First-principles data

At the DFT-PBEsol level, VHf₂S₃Se₃ (space group P3m1) (with the lattice vectors of VPt₂S₃Se₃) shows a computed band gap of 0.00 eV.

At the DFT (LDA) level, PbSi₅C₆ (space group P4̄m2) shows a computed band gap of 0.77 eV.

According to HISS, NaLiCuPS4 (space group I-4) (-0.8% biaxial strain in the (001) plane) has a computed band gap of 3.71 eV.

According to r²SCAN+SOC, TaGa₂Al (space group I4/mmm) has a computed band gap of 0.00 eV.

According to DFT-HSE06, LiCa₃Ru₂Ga₆ (space group R3m) has a computed band gap of 0.00 eV.

According to r²SCAN+D3(BJ), Ca₆MgCd₃In₂ (space group I4mm) has a computed band gap of 0.00 eV.

According to DFT-PBEsol, SnGe₅S₂Te₄ (space group Cm) ([100] axis strained uniaxially by +2%) has a computed band gap of 0.29 eV.

According to DFT-PBEsol, VW₂N₃ (space group P6̄2c) has a computed band gap of 0.00 eV.

At the B3LYP level, GaB2NP2 (space group P3m1) shows a computed band gap of 2.55 eV.

When unstrained InSb (cubic, F-43m) is measured, the band gap is 0.18 eV (300 K). According to PBE0, wurtzite InSb ([0001] axis strained uniaxially by -0.75%) has a computed band gap of 1.02 eV.

At the vdW-DF-cx level, Hf₂Mn₃Fe (space group R3̄m) (ε = +2% along [0001], all other strain components zero) shows a computed band gap of 0.00 eV.

According to DFT-HSE06, Cu₂HgSnSe₂Te₂ (space group C2) (remark: doubtful) has a computed band gap of 0.39 eV.

At the DFT-PBEsol level, KNbS₂ (space group P6̄m2) shows a computed band gap of 0.81 eV.

As measured, unstrained GaSe (R3m) has a band gap of 2.1 eV (Photoluminescence). According to DD-r²SCANH, γ-GaSe (space group R3m) (+1% uniaxial strain along [1-100]) has a computed band gap of 2.12 eV.

According to DFT-PBEsol, La₃Y₃InGa₂Ge₃ (space group C2) has a computed band gap of 0.00 eV.

According to rMGGAC, Mg₃BN₃ (space group P4/mmm) (under biaxial strain of -2% in the (001) plane) has a computed band gap of 1.03 eV.

At the r²SCAN+D3(BJ) level, SnH₄ (space group C2/c) shows a computed band gap of 5.26 eV.

According to OFR2, Be2SeTe (space group I-42d) (+2.25% biaxial strain in the (100) plane) has a computed band gap of 2.19 eV.

According to DFT-HSE06, LuTaP₂ (space group P6₃/mmc) has a computed band gap of 0.00 eV.

At the HISS level, LaLuV₂O₈ (space group I4̄m2) (with the lattice vectors of LuInV₂O₈) shows a computed band gap of 5.30 eV.

At the DFT-HSE06 level, K₂CdPbO₄ (space group I4̄2m) shows a computed band gap of 2.35 eV.

According to HSE03, V₆Mo₃Al₂Zn (space group Immm) has a computed band gap of 0.00 eV.

According to DFT (LDA), Mg₃Zn₃Y₄Mn₂ (space group I4/mmm) has a computed band gap of 0.00 eV.

At the DFT-r2SCAN level, Ga3AlP2As2 (space group P3m1) shows a computed band gap of 1.45 eV.